Experimentally, unstrained ZnSe (F-43m) has a volume of 22.76 Å³/atom (diffraction). According to TM, zinc-blende ZnSe in F-43m (+2% biaxial strain in the (110) plane) has a volume of 23 Å³ per atom.
Experiment gives unstrained MnAu2 (I4/mmm) an ordered moment of 3.6 μB (powder, for Mn, 0 K, neutron diffraction). According to TM, MnAu2 in I4/mmm (on the lattice of TiAu2) has a density of states within about 0.2 eV of the Fermi level of 0.325 states/eV per atom, a mean Fermi velocity of 8.055 10⁵ m/s, a spin polarisation near the Fermi level of -4.66 % and a largest spin moment on one atom of 3.910 μB.
According to optPBE-vdW, HgAuBi2As2 in Pm, monoclinic (remark: doubtful: this method may have relaxed the cell to another structure than the given one) has a density of states within about 0.2 eV of the Fermi level of 0.346 states/eV per atom.
At the DFT (LDA) level, FeRuRhGe in F-43m shows a lowest optical phonon at the zone centre (negative if imaginary) of 198.9 cm⁻¹.
At the DFT-HSE06 level, ordered Mg0.8Zn0.2Se in R3m, rhombohedral (external pressure of 3 GPa) shows a calculated band gap of 3.2 eV.
At the DFT-PBEsol level, V2Mn in I4/mmm, tetragonal ((110)-plane biaxial strain: -1.5%, cell clamped out of plane) (remark: without LO-TO splitting) shows a highest zone-center phonon of 377 cm⁻¹.
At the DFT-PBEsol level, Rh7Ga in Fm-3m, cubic shows a volume of 14 Å³ per atom.
According to DFT-PBEsol, ordered CaMnSn0.75Ge0.25 in I4mm, tetragonal (remark: not the ground state) has a bulk modulus of 49 GPa.
At the DFT-PBEsol level, TiTaCu in P4/nmm shows a lowest optical phonon at the zone centre (negative if imaginary) of 100.7 cm⁻¹, a resistivity from phonons at 300 K (in the basal plane) of 17.99 μΩ cm, a resistivity from phonons at 300 K (along c) of 53.23 μΩ cm, an electron-phonon coupling constant λ of 0.582 and an electrons' mean free path at 300 K of 3.581 nm.
At the r²SCAN+D3(BJ)-ATM level, Ti3Zn in Pm-3n, cubic shows a formation energy of -0.1 eV per atom.
At the LDA+SOC level, Mg8Ir2MnCu in P422, tetragonal (remark: not the ground state; doubtful: it includes the strain energy of another functional's geometry) shows an energy of mixing from Mg4IrCu and Mg4IrMn in the I422 structure of 2.107 meV/atom.
At the DFT-HSE06 level, CsRbSeF6 in P3m1, trigonal shows a calculated band gap of 5.8 eV.
At the MS2 level, In3Ga2Tl2P7 in R3m, rhombohedral (remark: doubtful: it includes the strain energy of another functional's geometry) shows a formation energy of -0.1 eV per atom.
According to PET-OMAD-S (machine-learned potential), TaNb3BiN3 in Cm, monoclinic has a volume of 15 Å³ per atom.
At the DFT-PBEsol level, anatase (titanium(IV) oxide) (+0.5% [110] uniaxial strain) shows an energy relative to the unstrained cell of 0.142 meV/atom and a uniaxial stress, positive in tension of 0.848 GPa.
According to PET-OMAD-S (machine-learned potential), CuSiPS in R3m, rhombohedral has an elastic constant C44 of 40.18 GPa, a Poisson's ratio (Hill average) of 0.309, a longitudinal speed of sound in a polycrystal of 6.442 km/s, a transverse speed of sound in a polycrystal of 3.384 km/s and an elastic Debye temperature of 434.7 K.
According to Stillinger-Weber (force field), CdHg2Te3 in Cmc21, orthorhombic has a shear modulus (Hill average) of 16.14 GPa, a Young's modulus (Hill average) of 42.96 GPa, a highest zone-centre vibration of the computed cell of 192.0 cm⁻¹, an energy of mixing from CdTe and HgTe in the P63mc structure of 0.010 meV/atom, a Poisson's ratio (Hill average) of 0.331 and a longitudinal speed of sound in a polycrystal of 2.951 km/s.
At the DFT (LDA) level, RbLiZnF6 in P312, trigonal (+0.75% [0001] uniaxial strain) shows a lowest optical phonon at the zone centre (negative if imaginary) of 17.36 cm⁻¹.
At the DFT (LDA) level, lithium hexafluorogermanate in P-31m, trigonal shows a formation energy of -2.9 eV per atom.
According to PET-MAD-S 1.6 (machine-learned potential), ordered V2Ga0.5Al0.5N in P-6m2, hexagonal has a formation energy of -0.9 eV per atom.
According to SevenNet-0 (machine-learned potential), NbW5 in P-1, triclinic has a highest zone-centre vibration of the computed cell of 210.8 cm⁻¹.
At the GLLB-SC level, B4 magnesium monosulfide (initial structure: wurtzite) shows a calculated smallest direct gap of 6.326 eV.
According to DFT (LDA), Zr3Zn in I4/mmm, tetragonal has a volume of 19 Å³ per atom.
At the revTPSS level, TiV2Sn in Ama2, orthorhombic (keeping the TiNb2Sn lattice) shows a magnetic moment of 0.5 μB per atom.